First-principles data

| formula | space group | theory | remark | calculated band gap [eV] | measured |
|---|---|---|---|---|---|
| AuLi₅I₆ | P3m1 | HSE06 hybrid DFT | - | 2.39 | - |
| ordered Hg₀.₂Cd₀.₈Se | P3m1 | r2SCAN+rVV10 | - | 0.46 | - |
| SmSF | P4/nmm | r2SCAN meta-GGA | 4f levels left out | 1.66 | band gap 2.53 eV (optical absorption edge) |
| AuMgRbSe₂ | Cmme | HSE06 hybrid DFT | - | 3.00 | - |